* orthorhombic LaAsTe (space group Pnma, No. 62): HSE06 computed electronic band gap 0.4 eV
* tetragonal Co4LuB4 (space group P42212, No. 94), pH: 7: a Pourbaix diagram (r2SCAN, with tabulated energies of ions and oxides) ΔG_pbx (pH 7, 1.23 V) 4.87 eV/atom, mole fraction of constituent elements other than O and H leached or evolved as gas at 1.23 V, pH 7 56 %, volume ratio of oxygen-containing solid products to the parent phase at pH 7 and 1.23 V 1.4
* tetragonal Pb2IrLuLa4 (space group I4/mcm, No. 140): r²SCAN magnetization M 0.0 μB/atom
* orthorhombic Zn4CaSr2Ba (space group Pmmn, No. 59): r²SCAN calculated density 4.00 g/cc, decomposition energy ΔEd (compound minus competing phases) 33 meV/atom, cohesive energy 1.89 eV/atom, DOS(EF) 0.87 per eV per atom
* monoclinic Mn3Br8 (space group C2/m, No. 12): r2SCAN+U+rVV10 largest site-resolved magnetic moment 4.46 Bohr magnetons, spontaneous magnetization 0.50 T, magnitude of the spin polarisation P at the Fermi energy 100 %, energy by which FM order is favored over the best competing order 8 meV per magnetic atom
* rhombohedral Ba2B2O3F4 (space group R32, No. 155): HSE06 magnetization M 0.0 μB/atom
* cubic SnCdNa2 (space group F-43m, No. 216): r²SCAN mean atomic volume 24 Å^3/atom [experiment: SnCdNa2 (P63/mmc): volume 27.25 Å³/atom (diffraction)]
* tetragonal MgS (space group P42/mnm, No. 136): r2SCANh mean atomic volume 24 Å^3/atom [experiment: MgS (Fm-3m): volume 17.61 Å³/atom (diffraction)]
* cubic Ru3V4Ge (space group Im-3m, No. 229): r²SCAN mean atomic volume 14 Å^3/atom
* cubic perovskite CdCsF3: r2SCAN+rVV10 computed electronic band gap 4.1 eV
* orthorhombic Mo3LiSe3 (space group Pmna, No. 53): r²SCAN calculated density 5.72 g/cc, decomposition energy ΔEd (compound minus competing phases) 8 meV/atom, cohesive energy 4.45 eV/atom
* monoclinic V4NaO8 (space group Pm, No. 6): r2SCAN+U largest site-resolved magnetic moment 1.14 Bohr magnetons, spontaneous magnetization 0.00 T, energy by which FM order is favored over the best competing order -20.8 meV per magnetic atom